Crystal  Symmetry  expt.  Method  Average volume per atom [Å3/atom]
Sn16Ti7TeO48  Fmmm  -  DFT-HSE06  12
Al2ZnO4 spinel  Fd-3m  volume 9.44 Å³/atom (diffraction)  DFT-r2SCAN  9
Cs6SbTe5O11F7  P1  -  r²SCAN+rVV10  21
CdSb2O4  P42/mbc  -  DFT-r2SCAN  18
K2PbSnBr2Cl4  P21/c  -  r²SCAN+rVV10  32
Ir8Ag8O27  Pm  -  DFT-r2SCAN  12
CuPN2  I-42d  -  HSE06+D3  9
Mo3Nb3In2O12  Pmm2  -  DFT-r2SCAN  15
La3C12As2  P-3m1  -  r²SCAN+D4  14
CoMgLa3SrO8  Amm2  -  r²SCAN+U  13
Sc3B4Br  R-3m  -  DFT-r2SCAN  13
ScSrSb  I4/mmm  -  DFT-r2SCAN  30